Simulation summary

W₃Te₂Se₄ (No. 156) was studied in r²SCAN+rVV10, where its electrons per atom (filled shells, W 5d) equals 5.1, its band centre from the valence band top (filled shells, W 5d) equals -3.09 eV, its electrons per atom (filled shells, Te 5s) equals 1.8, its band centre from the valence band top (filled shells, Te 5s) equals -11.38 eV, its electrons per atom (filled shells, Te 5p) equals 4.1 and its band centre from the valence band top (filled shells, Te 5p) equals -3.32 eV. Mn₂CoNi intermetallic (No. 123) was studied in r2SCAN, where its mean interband ε2 from 800 to 2500 nm equals 29. Within r2SCAN, the lanthanum gallium germanide La₂GaGe₂ (No. 12) is found to have a plasma frequency of 1.86 eV, a rms Fermi velocity of 3.79 ×10⁵ m/s, a resistivity times mean free path of 57.8 ×10⁻¹⁶ Ω m², a lowest plasma frequency of 1.61 eV, a highest plasma frequency of 2.09 eV and a resistivity times mean free path along best axis of 46.9 ×10⁻¹⁶ Ω m². the barium gold germanide Ba₂Au₄Ge₅ (No. 69) was studied in r2SCAN, where its electrons per atom (filled shells, Ge 4p) equals 3.0 and its band centre from the Fermi level (filled shells, Ge 4p) equals -3.12 eV. Within r²SCAN+rVV10, C₇H₃AgN₂O₆ (No. 14) is found to have an electrons per atom (filled shells, Ag 4d) of 9.8, a band centre from the valence band top (filled shells, Ag 4d) of -1.78 eV, an electrons per atom (filled shells, C 2p) of 2.5, a band centre from the valence band top (filled shells, C 2p) of -5.79 eV, an electrons per atom (filled shells, O 2p) of 4.5 and a band centre from the valence band top (filled shells, O 2p) of -4.26 eV. WCoIr₂ intermetallic (No. 38) was studied in r2SCAN, where its mean Bader charge (W) equals 1.18 e, its mean Bader charge (Co) equals 0.17 e and its mean Bader charge (Ir) equals -0.67 e. PdPt2Zn (P4/mmm) was studied in r2SCAN, where its nearest neighbours (Pd–Pt) equals 2.75 Å and its nearest neighbours (Pt–Zn) equals 2.75 Å. Within r²SCAN+U, the lead nickel scandium oxide PbNi₂ScO₆ (No. 146) is found to have a formation energy of -1.75 eV/atom. KLiHfO3 (Cmcm) was studied in r²SCAN shifted to the HSE06 gap, where its refractive index at long wavelengths equals 1.80, its electronic permittivity equals 3.23, its refractive index at 589 nm equals 1.82, its birefringence at long wavelengths equals 0.116, its birefringence at 589 nm equals 0.125 and its Abbe number equals 46. Within r2SCAN, ThMn12-type ZrFe₁₂ is found to have a states at the Fermi level per eV per atom of its element (Zr 4d) of 0.32 and a states at the Fermi level per eV per atom of its element (Fe 3d) of 0.44. Within r2SCAN, the cesium manganese oxide CsMnO₄ (No. 62) is found to have an energy above hull of 0.0 meV/atom, a cohesive energy of 4.14 eV/atom and a density of 3.64 g/cm³. In experiments on it, the density is 3.597 g/cm³ (orthorhombic). TaMo₅ intermetallic (No. 123) was studied in r2SCAN, where its field gradient Vzz (Ta) equals 3.61 ×10²¹ V/m², its field gradient's asymmetry (Ta) equals 0.00, its quadrupole coupling size (Ta) equals 277 MHz and its highest NQR line (Ta) equals 59.3 MHz. Au₂InGa intermetallic (No. 11) was studied in r2SCAN, where its shear modulus equals 25.8 GPa, its Young's modulus equals 70.6 GPa, its Poisson ratio equals 0.37, its density equals 12.2 g/cm³, its hydrostatic bulk modulus equals 88.4 GPa and its universal anisotropy index equals 1.7. Sr₂RhZn intermetallic (No. 38) was studied in r2SCAN, where its absorption of a small sphere in water (400 to 700 nm) equals 22 μm²/μm³ and its absorption of a small sphere in water (700 to 1350 nm) equals 7.7 μm²/μm³. KZnInBr4 (P21/m) was studied in r²SCAN+rVV10, where its distance to the next valence band equals 0.00 eV. TlPbGeTe3 (P21/m) was studied in r²SCAN+rVV10, where its states at the Fermi level equals 0.15 per eV per atom. Within r2SCAN, YbNiGe2 (Immm) is found to have a width of hyperbolic range of 0.00 eV and a mean interband ε2 from 800 to 2500 nm of 39. rock-salt LuSe (No. 225) was studied in r2SCAN, where its states at the Fermi level per eV per atom of its element (Lu 5d) equals 0.74, its states at the Fermi level per eV per atom of its element (Lu 4f) equals 0.002 and its states at the Fermi level per eV per atom of its element (Se 4p) equals 0.073. C₁₆H₁₄N₂O₁₀ (No. 2) was studied in r²SCAN+rVV10, where its distance to the next valence band equals 0.27 eV. Ti₂Pd₂GaBi intermetallic (No. 122) was studied in r²SCAN shifted to the HSE06 gap with spin–orbit coupling, where its computed onset above band gap equals 0.39 eV, its onset of direct absorption at 10 per μm equals 1.35 eV, its direct absorption at 589 nm equals 74 per μm and its efficiency of an ideal solar cell 0.5 μm thick by direct absorption equals 16.5 %. Cs₂In₆Ge₃Te₁₄ (No. 164) was studied in r²SCAN with spin–orbit coupling, where its r2SCAN gap with the coupling equals 0.78 eV. C₁₅H₁₆N₂O₂ (No. 2) was studied in r²SCAN+rVV10 shifted to the HSE06 gap, where its refractive index at 589 nm (at 48° from b) equals 1.66, its refractive index at 589 nm (at 24° from c) equals 1.71 and its refractive index at 589 nm (at 22° from a) equals 1.93. Within r²SCAN+rVV10, SiCl3F (Pnma) is found to have a hole mass (along b) of 3.5 m_e, a hole mass (along c) of 7.6 m_e and a hole mass (along a) of 24 m_e. Ba2RhPtSn4 (Amm2) was studied in r2SCAN, where its unscreened plasma energy of free electrons equals 4.09 eV, its least unscreened plasma energy over polarisations equals 3.17 eV, its lowest plasmon equals 11.75 eV, its sunlight absorbed by an opaque piece equals 50 %, its daylight through a 10 nm film equals 37 % and its width of hyperbolic range equals 0.00 eV. C₁₂H₂₂O₄Pb (No. 2) was studied in r²SCAN+rVV10, where its electrons per atom (filled shells, C 2p) equals 2.9, its band centre from the valence band top (filled shells, C 2p) equals -4.29 eV, its electrons per atom (filled shells, O 2p) equals 4.7 and its band centre from the valence band top (filled shells, O 2p) equals -3.03 eV. the barium tin sulfide BaSnS₂ (No. 6) was studied in r²SCAN+rVV10, where its volume equals 27.8 Å³/atom. Experiment gives BaSnS2 (P21/c) a volume of 28.57 Å³/atom (diffraction). WO(P₂O₇) (No. 62) was studied in HSE06, where its computed band gap equals 3.64 eV. Within r2SCAN, the magnesium fluoride MgF₂ (No. 74) is found to have a hole mass (along a) of 6.1 m_e, a hole mass (along b) of 13 m_e and a hole mass (along c) of 22 m_e. Within r2SCAN, Hf7Co2As2 (Imm2) is found to have a unscreened plasma energy of free electrons of 3.03 eV, a least unscreened plasma energy over polarisations of 1.24 eV, a lowest plasmon of 18.75 eV, a sunlight absorbed by an opaque piece of 47 %, a daylight through a 10 nm film of 25 % and a width of hyperbolic range of 0.00 eV. Zn₈Se₇S (No. 216) was studied in r2SCAN, where its mean Bader basin volume (Zn) equals 14.5 Å³, its mean Bader basin volume (Se) equals 30.6 Å³ and its mean Bader basin volume (S) equals 27.6 Å³. Within r2SCAN, the calcium magnesium germanide Ca₂MgGe₂ (No. 127) is found to have a log moment slope with log volume of 0.03 and a hydrostatic bulk modulus of 50.2 GPa. CaCd2NpO6 (R3) was studied in r²SCAN+U, where its field gradient Vzz (Ca) equals 0.64 ×10²¹ V/m², its field gradient's asymmetry (Ca) equals 0.00, its quadrupole coupling size (Ca) equals 0.636 MHz and its highest NQR line (Ca) equals 0.136 MHz.